First-principles data

DFT (PBE) run on Sc4AlN5 in C2/m finished: lattice constant a = 10.39 Å, lattice constant b = 3.136 Å, lattice constant c = 7.682 Å, density = 4.207 g/cm³, mean distance to the nearest neighbour = 2.188 Å, β of the conventional cell = 119.1 °
DFT (PBEsol) run on Ag2Cu3NiSn2 in Amm2, Bi substituting for Sn (site 1 of 2), 25% Bi finished: lattice constant a = 4.420 Å, lattice constant b = 5.538 Å, lattice constant c = 10.14 Å, mean distance from the doped site to its 12 nearest neighbours = 2.894 Å, change in volume per atom = 2.649 %
DFT (PBE) run on Li4GeSiS6 in Cm, #8 finished: lattice constant a = 6.843 Å, lattice constant b = 11.78 Å, lattice constant c = 6.118 Å
PBE+D3(BJ) run on ZrSn3Se8 in P-3m1, #164, point defect I_Se (next to 3 Sn), 1 in 24 finished: lattice constant a = 7.675 Å, lattice constant c = 6.106 Å, mean distance from the doped site to its 3 nearest neighbours = 3.039 Å, change in volume per atom = 2.818 %
DFT (PBEsol) run on L12 Ag3Au in Pm-3m, #221 finished: lattice constant a = 4.057 Å, density = 12.95 g/cm³, mean distance to the nearest neighbour = 2.868 Å, shortest distance between two atoms = 2.868 Å
r2SCAN meta-GGA run on V2CSi in R-3m, #166 finished: lattice constant a = 2.879 Å, lattice constant c = 19.10 Å, density = 5.159 g/cm³, mean distance to the nearest neighbour = 2.165 Å, shortest distance between two atoms = 2.004 Å
PBE+D3(BJ) run on beta-gallium(II) selenide in P63/mmc, #194, point defect Sb_Se, 1 in 16 finished: lattice constant a = 3.798 Å, mean distance from the doped site to its 3 nearest neighbours = 2.612 Å, change in volume per atom = 0.612 %
DFT (PBE) run on Mg2Hg2Se3Te in P3m1, #156 finished: lattice constant a = 4.430 Å, lattice constant c = 14.37 Å
DFT (PBEsol) run on In3As2Sb in P3m1, #156, point defect S_Sb, 1 in 4 finished: lattice constant a = 4.400 Å, lattice constant c = 10.70 Å, mean distance from the doped site to its 4 nearest neighbours = 2.671 Å, change in volume per atom = -1.489 %
DFT (PBEsol) run on LiCl in R-3m, S substituting for Cl, under +1% of biaxial strain in the (111) plane, 6.25% S finished: lattice constant a = 3.614 Å, lattice constant c = 8.647 Å, mean distance from the doped site to its 6 nearest neighbours = 2.550 Å, change in volume per atom = -0.917 %
r2SCAN meta-GGA run on GaInO3 in R32 finished: lattice constant a = 5.279 Å, lattice constant c = 13.94 Å
DFT (PBEsol) run on Ta3WMo3 in R3m, under -2.25% of biaxial strain in the (0001) plane finished: lattice constant a = 4.400 Å, lattice constant c = 19.94 Å
r2SCAN meta-GGA run on rock-salt vanadium monocarbide, point defect P_C, 1 in 16 finished: lattice constant a = 4.196 Å, mean distance from the doped site to its 6 nearest neighbours = 2.282 Å, change in volume per atom = 3.487 %
DFT-LDA run on Zr2Ni in I4/mcm, Cu substituting for Ni, under +1.2% of biaxial strain in the (001) plane, 12.5% Cu finished: lattice constant a = 6.444 Å, lattice constant c = 5.030 Å, mean distance from the doped site to its 10 nearest neighbours = 2.704 Å, change in volume per atom = 0.082 %
DFT (PBEsol) run on GaAlN2 in C222, Cd substituting for Al, under -1.5% of biaxial strain in the (110) plane ({100} on the underlying cubic axes), 1 in 8 finished: lattice constant a = 4.377 Å, lattice constant b = 4.606 Å, lattice constant c = 4.356 Å, mean distance from the doped site to its 4 nearest neighbours = 2.157 Å, change in volume per atom = 2.057 %
DFT-LDA run on CoNiSi4 in C2/m finished: lattice constant a = 12.45 Å, lattice constant b = 3.751 Å, lattice constant c = 6.500 Å, density = 5.113 g/cm³, mean distance to the nearest neighbour = 2.281 Å, β of the conventional cell = 100.1 °
PBE+D3(BJ) run on W4Se5Te3 in P3m1, #156 finished: lattice constant a = 3.354 Å, lattice constant c = 26.28 Å
DFT (PBE) run on β-iron monoboride finished: lattice constant a = 5.407 Å, lattice constant b = 2.942 Å, lattice constant c = 3.992 Å, density = 6.971 g/cm³, mean distance to the nearest neighbour = 1.962 Å, shortest distance between two atoms = 1.790 Å [experimental value: a = 5.505 Å (powder XRD, on the paper's own axes), density 6.75 g/cm³]
r2SCAN meta-GGA run on CuPt-ordered GaAlAs2 finished: lattice constant a = 4.011 Å, lattice constant c = 19.65 Å
DFT-LDA run on Pb4SSeTe2 in R3m, #160 finished: lattice constant a = 4.363 Å, lattice constant c = 42.65 Å
PBE+D3(BJ) run on MgAl2SiO6 in P-3m1, #164 finished: lattice constant a = 2.906 Å, lattice constant c = 13.90 Å
DFT (PBEsol) run on In4Ga2P3Sb3 in P3m1, #156 finished: lattice constant a = 4.278 Å, lattice constant c = 21.20 Å
DFT (PBEsol) run on SnPb3Se4 in Pm-3m, #221 finished: lattice constant a = 6.069 Å
DFT (PBEsol) run on GaAlNAs in P3m1, #156 finished: lattice constant a = 3.520 Å, lattice constant c = 5.985 Å